Experimentally, CuBr (F-43m) has a formation enthalpy of -25 kcal/mol (298 K). PBEsol gives gamma-CuBr a formation energy from the elements of -0.2 eV atom⁻¹. When ZrRu (Pm-3m) is measured, the formation enthalpy is -137 kJ/mol (calorimetry). r2SCAN0 gives CsCl-type ZrRu a formation energy from the elements of -1.0 eV atom⁻¹. r2SCAN gives type-I clathrate Ba4Au3Ge20 a formation energy from the elements of -0.4 eV atom⁻¹. Measurements on HfMn2 (P63/mmc) find a formation enthalpy of -61 kJ/mol (give or take 0.021, by direct synthesis calorimetry). SCAN gives MgZn2-type HfMn2 a formation energy from the elements of -0.1 eV atom⁻¹. r2SCAN0 predicts that OsAl2 (space group I4/mmm) has a formation energy from the elements of -0.8 eV atom⁻¹. HSE06+D3 gives Cs2SnI6 double perovskite a formation energy from the elements of -1.1 eV atom⁻¹. In the lab, MnSn2 (I4/mcm) shows a formation enthalpy of -27.4 kJ/mol (tetragonal, 298 K). optB86b-vdW predicts that MnSn2 (space group I4/mcm) has a formation energy from the elements of 0.0 eV atom⁻¹. Experimentally, YOs2 (P63/mmc) has a formation enthalpy of -74.4 kJ/mol, or -0.257 eV/atom (powder, direct synthesis calorimetry at 1473 K). vdW-DF2 gives C14 YOs2 (space group P63/mmc) a formation energy from the elements of -0.4 eV atom⁻¹. As measured, Pd2In3 (P-3m1) has a formation enthalpy of -276.2 kJ/mol (powder, 320 K, liquid-tin solution calorimetry). PBE0 predicts that Pd2In3 (space group P-3m1) has a formation energy from the elements of -0.7 eV atom⁻¹. PBE predicts that tetragonal Nb5Ge3 has a formation energy from the elements of -0.5 eV atom⁻¹. r2SCAN+rVV10 gives tetragonal Na3PS4 (space group P-421c) a formation energy from the elements of -1.1 eV atom⁻¹. vdW-DF3-opt2 predicts that AlV4S8 (space group F-43m) has a formation energy from the elements of -1.1 eV atom⁻¹. rev-vdW-DF2 predicts that Heusler Mn2VAl has a formation energy from the elements of -0.3 eV atom⁻¹. Experiment gives CuAl2 (I4/mcm) a formation enthalpy of -40.2 kJ/mol (θ). BLYP predicts that θ-CuAl2 (space group I4/mcm) has a formation energy from the elements of -0.2 eV atom⁻¹. r2SCAN gives Ba2B10O17 (space group P-1) a formation energy from the elements of -2.8 eV atom⁻¹. PBE gives Yb2CdS4 (space group Fd-3m) a formation energy from the elements of -1.4 eV atom⁻¹. Measurements on CuInTe2 (I-42d) find a formation enthalpy of -107.1 kJ/mol, or -0.2775 eV/atom. PBEsol predicts that chalcopyrite CuInTe2 has a formation energy from the elements of -0.2 eV atom⁻¹. Experiment gives YAlO3 (perovskite, Pnma) a formation enthalpy of -1813.4 kJ/mol (298 K). PBE+D3 predicts that YAH (YAlO3) has a formation energy from the elements of -3.3 eV atom⁻¹. Experiment gives CdGeP2 (I-42d) a formation enthalpy of -97.2 kJ/mol. revPBE+D3 predicts that CdGeP2 chalcopyrite has a formation energy from the elements of -0.1 eV atom⁻¹. PBE+D3 predicts that VAu2 (space group Cmcm) has a formation energy from the elements of 0.0 eV atom⁻¹. revPBE+D3 predicts that Ca3ZrSi2O9 (space group P21/c) has a formation energy from the elements of -3.1 eV atom⁻¹. Experiment gives Na2WO4 (Fd-3m) a formation enthalpy of -369 kcal/mol, or -2.29 eV/atom (298 K). r2SCAN gives cubic Na2WO4 a formation energy from the elements of -2.3 eV atom⁻¹. In experiments on DyAs (Fm-3m), the formation enthalpy is -78.1 kcal/mol (NaCl structure). r2SCAN+D3 gives DyAs (space group Fm-3m) a formation energy from the elements of -1.8 eV atom⁻¹. Experiment gives MgCr2O4 (Fd-3m) a formation enthalpy of -1778 kJ/mol (298 K, Kubaschewski's thermochemical tables). r2SCANh gives CaTi2O4-type MgCr2O4 a formation energy from the elements of -2.6 eV atom⁻¹. r2SCAN+D3 predicts that Ba4Cu3Ge20 clathrate has a formation energy from the elements of -0.3 eV atom⁻¹. BLYP gives Pb4(BO3)2(SO4) (space group P21/c) (remark: it relaxed far from the starting structure) a formation energy from the elements of -1.7 eV atom⁻¹. In experiments on NaNbO3 (Pbcm), the formation enthalpy is -1287 kJ/mol (orthorhombic, 298 K). r2SCAN+D3 predicts that P-phase NaNbO3 has a formation energy from the elements of -2.8 eV atom⁻¹. Experimentally, CaMgSiO4 (Pnma) has a formation enthalpy of -2253.1 kJ/mol (monticellite, 298 K). r2SCAN+D3 gives monticellite (CaMgSiO4) (space group Pnma) a formation energy from the elements of -3.3 eV atom⁻¹. In the lab, BiSeI (Pnma) shows a formation enthalpy of -102.7 kJ/mol, or -0.3548 eV/atom (powder, 298 K, EMF of concentration cells). revPBE gives BiSeI (space group Pnma) (remark: it relaxed far from the starting structure) a formation energy from the elements of -0.4 eV atom⁻¹. In experiments on Cr3C2 (Pnma), the formation enthalpy is -87.8 kJ/mol (orthorhombic, 298 K). MS2 predicts that tongbaite (Cr3C2) has a formation energy from the elements of 0.0 eV atom⁻¹. PBE gives inverse spinel CoGa2O4 (space group Imma) a formation energy from the elements of -1.5 eV atom⁻¹. Measurements on SbSeI (Pnma) find a formation enthalpy of -22.3 kcal/mol (vapour pressure measurement). r2SCAN predicts that SbSeI (space group Pnma) has a formation energy from the elements of -0.4 eV atom⁻¹.